Computed values

Task: estimate the r2SCAN meta-GGA result for Co3Cu2NiAl6 (space group Pm) (remark: doubtful).
Answer: electronic DOS in a window of about ±0.4 eV centered on the Fermi energy 0.452 states/eV per atom

Q: What does r2SCAN meta-GGA give for Ta substituting for Sc (4-fold site) in Sc5Si2Sb (space group Fmmm) (1 in 20)?
A: The electronic DOS in a window of about ±0.4 eV centered on the Fermi energy is 1.076 states/eV per atom.

Task: estimate the SCAN+rVV10 result for a neutral interstitial hydrogen atom in MgCd₂SeTe₂ (space group P3m1, No. 156) (36-atom cell, from the pure elements) (remark: doubtful: it includes the strain energy of another functional's geometry).
Answer: formation energy 1.64 eV

Q: What does r2SCAN meta-GGA give for Si substituting for As in BaPt2As2 (space group I4/mmm) (1 in 10)?
A: The unit-cell edge length a is 4.692 Å, the c-axis lattice parameter is 9.882 Å, the avg. dopant–NN distance (4 neighbors) is 2.417 Å and the change in average atomic volume is -0.411 %.

Q: What does DFT (PBEsol) give for the (110) surface of MgZrPdCu (space group F4̄3m, No. 216) (13.6 Å film)?
A: The E_vac − E_F is 3.83 eV.

Task: estimate the SevenNet-l3i5+D3(BJ) (machine-learned potential) result for PbMn₂I₆ (space group C2/m, No. 12).
Answer: G_VRH 7.57 GPa, Young's modulus (Voigt–Reuss–Hill average) 19.81 GPa and Poisson's ratio (Hill) 0.309

Q: What does DFT (PBEsol) give for Sc₂S₃ (discandium trisulfide) (space group C2/c, No. 15)?
A: The calculated band gap is 0.80 eV.
In experiments on Sc2S3 (Fddd), the band gap is 2.53 eV (powder, diffuse reflection spectroscopy).

Q: What does DFT-LDA give for the (110) surface of ZrNi₅Al₄ (space group P4/mmm, No. 123) (4.1 Å film)?
A: The E_vac − E_F is 4.33 eV.

Task: estimate the r2SCAN meta-GGA result for strontium at the potassium position in KAuH₃ (space group I4/mmm, No. 139) (1 in 8).
Answer: unit-cell edge length a 5.773 Å, c-axis lattice parameter 8.360 Å, avg. dopant–NN distance (12 neighbors) 2.794 Å and change in average atomic volume -2.753 %

Q: What does SOGGA give for Au4C6Se3S3 (space group P1)?
A: The calculated band gap is 0.29 eV.

Q: What does HISS give for Ni₂CuSn₄ (space group R3̄m, No. 166)?
A: The calculated band gap is 0.00 eV.

Q: What does HSE06 hybrid DFT give for a neutral aluminum-on-boron antisite in ScAl₂B₆ (space group P6/mmm, No. 191) (54-atom cell)?
A: The electronic DOS in a window of about ±0.4 eV centered on the Fermi energy is 0.137 states/eV per atom.